{"compound": "Mg3Cd2HgS6", "space_group": "Cm", "system": "Au substituting for Cd (site 2 of 2), 1 in 6", "method": "r2SCAN meta-GGA", "theoretical widest gap near the Fermi level [eV]": 1.498, "theoretical gap between filled and empty levels [eV]": 0.087}
{"compound": "Al3BN2P2(11-20)", "space_group": "P3m1, #156", "system": "thickness t = 4.9 Å", "method": "HSE06 hybrid DFT", "theoretical band gap [eV]": 2.21}
{"compound": "Cr3Ge", "space_group": "Pm-3n", "system": "Pt substituting for Ge, 1 in 8", "method": "r2SCAN meta-GGA", "lattice constant a [Å]": 4.560, "mean distance from the doped site to its 12 nearest neighbours [Å]": 2.585, "change in volume per atom [%]": 0.873}
{"compound": "Fe6Pt5Ni", "space_group": "Immm", "system": "(001) surface, 11.2 Å film", "method": "PET-OMat-S (machine-learned potential)", "surface energy [J/m²]": 2.12}
{"compound": "MgCu2SiS4", "space_group": "Pmn21", "system": "Hf substituting for Cu, 1 in 8", "method": "HSE06 hybrid DFT", "substitution energy [eV]": 1.97}
{"compound": "K2CaCdSb2", "space_group": "P-4m2, #115", "method": "HSE06 hybrid DFT", "theoretical widest gap near the Fermi level [eV]": 1.312, "theoretical gap between filled and empty levels [eV]": 1.312}
{"compound": "Ti2MoMn3", "system": "(110) slab, thickness of about 8 Å, with substitution of the outermost Mn by Co", "method": "HISS", "density of states within about 0.2 eV of the Fermi level [states/eV per atom]": 0.443}
{"compound": "rhombohedral Bi2Se3", "space_group": "R-3m", "method": "evGW@r²SCAN", "theoretical widest gap near the Fermi level [eV]": 0.723, "theoretical gap between filled and empty levels [eV]": 0.723, "experiment": "band gap 0.27 eV (tetradymite, 298 K)"}
{"compound": "In6NP4As", "space_group": "P3m1, #156", "method": "DFT (PBEsol)", "theoretical gap between filled and empty levels [eV]": 0.000}
{"compound": "MgPb4S4Se(100)", "space_group": "C2/m, #12", "system": "thickness t = 11.8 Å", "method": "HSE06 hybrid DFT", "surface energy [J/m²]": 0.29}
{"compound": "cobalt monosilicide", "space_group": "P2_1/c, #14", "system": "Ir-for-Co substitution, 1 in every 16 substituted", "method": "r²SCAN+rVV10", "remark": "doubtful: it includes the strain energy of another functional's geometry", "substitution energy [eV]": -0.01}
{"compound": "Ba3Mg2As4", "space_group": "C2/m, #12", "method": "SevenNet-l3i5 (machine-learned potential)", "volume [Å³ per atom]": 30.4}
{"compound": "Rb2MgMnF6", "space_group": "P4/mmm", "method": "mBEEF", "remark": "not the ground state", "net magnetic moment [μB per atom]": 0.50}
{"compound": "zinc silicate(100)", "space_group": "I-42m, #121", "system": "thickness t = 4.7 Å", "method": "r2SCAN meta-GGA", "surface energy [J/m²]": 1.02}
{"compound": "chalcopyrite cadmium tin phosphide", "space_group": "I-42d, #122", "system": "Ag-for-Sn substitution, 1 in every 8 substituted", "method": "HSE06 hybrid DFT", "remark": "doubtful", "substitution energy [eV]": 3.33}
{"compound": "Sc2NiAs(010)", "space_group": "Amm2, #38", "system": "thickness t = 9.1 Å", "method": "HSE06 hybrid DFT", "work function [eV]": 3.93}
{"compound": "V5Au", "space_group": "Cmmm, #65", "system": "Ag-for-Au substitution, 1 in every 4 substituted", "method": "r2SCAN meta-GGA", "substitution energy [eV]": 1.23}
{"compound": "YAgS2", "space_group": "P-42_1m, #113", "system": "neutral S vacancy defect, vs. pure elements, 32 atoms/cell", "method": "vdW-DF3-opt2", "remark": "doubtful: it includes the strain energy of another functional's geometry", "formation energy [eV]": 3.17}
{"compound": "Y3PO3", "space_group": "P-1, #2", "system": "neutral native O interstitial, vs. pure elements, 28 atoms/cell", "method": "DFT (PBEsol)", "formation energy [eV]": -3.16}
{"compound": "SrLaAuSTe2", "space_group": "Cmcm, #63", "system": "neutral S vacancy defect, vs. pure elements, 36 atoms/cell", "method": "HSE06 hybrid DFT", "remark": "doubtful: it includes the strain energy of another functional's geometry", "formation energy [eV]": 2.39}
{"compound": "RaCdSbF", "space_group": "P4/nmm, #129", "system": "neutral Sb vacancy defect, vs. pure elements, 32 atoms/cell", "method": "r2SCAN meta-GGA", "remark": "doubtful", "formation energy [eV]": 1.86}
{"compound": "Ta5Ga3", "system": "(100) slab, ~10 Å thick", "method": "MGGAC", "work function [eV]": 4.56}
{"compound": "orthorhombic copper germanate", "method": "N12", "remark": "not the ground state; doubtful", "theoretical widest gap near the Fermi level [eV]": 0.261, "experiment": "optical gap 3.5 eV (roughly, at an unstated temperature, from the absorption edge)"}
{"compound": "magnesium zirconate(11-20)", "space_group": "R-3, #148", "system": "thickness t = 8.0 Å", "method": "r²SCAN+SOC", "remark": "doubtful: it includes the strain energy of another functional's geometry", "surface energy [J/m²]": 1.67}